First-principles data

1. potassium niobate [No. 6]: HSEsol calculated largest gap near E<sub>F</sub> 2.845 eV, calculated E<sub>gap</sub> (HOMO-LUMO) 2.845 eV
2. orthorhombic barium disilicide, As replacing Si (site 3 of 3), 1 in 16: SevenNet-0 (machine-learned potential) substitution energy E<sub>sub</sub> -0.74 eV
3. PbCdSeTe [R3m], (11-20) surface, 6.4 Å film: PET-OMat-S (machine-learned potential) surface energy 0.15 J/m²
4. ordered Cd<sub>0.5</sub>Zn<sub>0.5</sub>Te [No. 115], Ag replacing Cd, 25% Ag: DFT-LDA lattice parameter along the a axis 4.342 angstrom, c-axis length 6.243 angstrom, average distance from the dopant site to its 4 nearest neighbors 2.683 angstrom, change in cell volume per atom -1.924 %
5. SnNiAu, (001)-cut slab, about 12 Å thick, with Pb for the outermost Sn: DFT (PBEsol) (remark: doubtful) mean density of states in a window of roughly ±0.2 eV centred on E<sub>F</sub> 0.649 states/eV per atom
6. Ru<sub>3</sub>Sb [No. 221]: DFT (PBE) (remark: doubtful: it includes the strain energy of another functional's geometry) formation energy from the elements 0.34 eV atom⁻¹
7. Ta<sub>2</sub>AgLiTe<sub>6</sub> [No. 12]: DFT-LDA mean density of states in a window of roughly ±0.4 eV centred on E<sub>F</sub> 0.233 states/eV per atom
8. Ni<sub>4</sub>Hf<sub>4</sub>Si<sub>3</sub>Ge [No. 215]: DFT (PBE) formation energy from the elements -0.78 eV atom⁻¹
9. WSeTe [No. 164], two-dimensional crystal, 3 layers: rVV10 cleaving energy 0.48 J/m²
10. Na4BaSrCd2Sb4 [Pm]: PW91 calculated band gap E<sub>g</sub> 0.16 eV
11. BiSrO<sub>2</sub>I [No. 63]: r²SCAN+D3(BJ) (remark: doubtful: it includes the strain energy of another functional's geometry) formation energy from the elements -2.13 eV atom⁻¹
12. Ru<sub>2</sub>TaTi [No. 123], (110) slab, 4.4 Å film: LDA (VWN) calculated band gap E<sub>g</sub> 0.00 eV
13. ruthenium(IV) oxide [No. 136], Ga replacing Ru, 1 in 8: DFT (r2SCAN) substitution energy E<sub>sub</sub> -1.42 eV
14. In<sub>4</sub>CuAg [No. 97]: vdW-DF-cx mean density of states in a window of roughly ±0.2 eV centred on E<sub>F</sub> 0.413 states/eV per atom
15. InGaSe2 [R3m], sheet, 3 layers: PBE+D3(BJ) calculated lowest direct band-gap energy E<sub>dir</sub> 0.850 eV
16. ordered Mg<sub>0.5</sub>Zn<sub>0.5</sub>O [No. 166], Cl replacing O, 1 in 14: DFT (PBE) (remark: doubtful: it includes the strain energy of another functional's geometry) substitution energy E<sub>sub</sub> 4.70 eV
17. cadmium chloride [No. 166], neutral native Cl interstitial, 48-atom cell: hybrid DFT (HSE06) (remark: doubtful) calculated largest gap near E<sub>F</sub> 2.010 eV; vs measured: undoped CdCl2 (R-3m): band gap = 6.4 eV (single crystal, near-normal-incidence reflectance)
18. ZrWN2 [P-6m2], (11-20) surface, 5.5 Å film: DFT (PBEsol) nearest-neighbor distance averaged over all atoms 2.097 angstrom, film thickness measured between the outermost atomic centers 4.324 angstrom, shortest nearest-neighbor distance 2.032 angstrom
19. ordered Zr<sub>0.5</sub>Ti<sub>0.5</sub>Si [No. 11], (010) slab, 5.6 Å film: DFT (PBEsol) (remark: doubtful: it includes the strain energy of another functional's geometry) surface energy 2.05 J/m²
20. ordered Sn<sub>0.5</sub>Ge<sub>0.5</sub>Se<sub>2</sub>, neutral missing Sn atom in a sheet, 36-atom cell: DFT (PBE) vertical distance between the top and bottom atoms 3.281 angstrom, mean radial displacement of the defect's first coordination shell (positive outward) -0.164 angstrom, largest displacement magnitude among host-lattice atoms 0.689 angstrom
21. B2 RhMn, (110) slab, 4.2 Å film: PW91 net spin moment 2.05 Bohr magnetons per atom
22. corundum-type indium(III) oxide: DFT (PBEsol) (remark: doubtful) direction-averaged optical dielectric constant 5.137, polarization-averaged long-wavelength refractive index 2.267; vs measured: In2O3 (Ia-3): electronic permittivity = 4.08 (single crystal), refractive index = 1.95 (at 1250 nm)
23. wurtzite cadmium sulphide [No. 186], (11-20) slab, 8.3 Å film: PET-MAD-S 1.6 (machine-learned potential) surface energy 0.41 J/m²
24. BaCdPbO4 [I4mm]: DFT (PBEsol) (remark: doubtful: it includes the strain energy of another functional's geometry) formation energy from the elements -1.32 eV atom⁻¹